Compound	Symmetry	Case	Theory	Remark	Result	measured
In₃AlP₄	#215	-1% uniaxial strain along [110]	HSE06@PBE	-	theoretical smallest direct gap 1.963 eV	In3AlP4 (alloy, P63mc): band gap 2.05 eV (nanostructure, 300 K, cathodoluminescence)
Y₃Si₆N₁₁	#100	-	MACE-MPA-0 (machine-learned potential)	-	volume 12.1 Å³/atom	-
Ti₃ZrSr₄O₁₂	#47	at 2 GPa	DFT-PBEsol	-	lattice constant a 3.962 Å; lattice constant b 5.564 Å; lattice constant c 11.13 Å; density 5.258 g/cm³; mean distance to the nearest neighbour 2.096 Å; shortest distance from Ti to its first shell of neighbours 1.918 Å	-
MnCaSe₂	#141	-	r2SCAN+rVV10	-	largest spin moment on one atom 4.472 μB	-
Li₃NaH₈N₄	#5	at 1.5 GPa	DFT-r2SCAN	doubtful	hole mass (harmonic mean over directions) 2.978 m_e	-
3R-molybdenum(IV) sulfide	#160	-2% biaxial strain in the (0001) plane	PBE+D3(BJ)	-	static dielectric constant 12.9	unstrained MoS2 (2H, P63/mmc): static permittivity 15.4 (in the basal plane, infrared reflectivity)
Mo₄CP₂	#189	-	SevenNet-l3i5 (machine-learned potential)	-	volume 13.3 Å³/atom	-
PbSb2O6-type CaSb2O6	P-31m	-	DFT (LDA)	-	volume 13.2 Å³/atom	volume 13.27 Å³/atom (294 K, diffraction)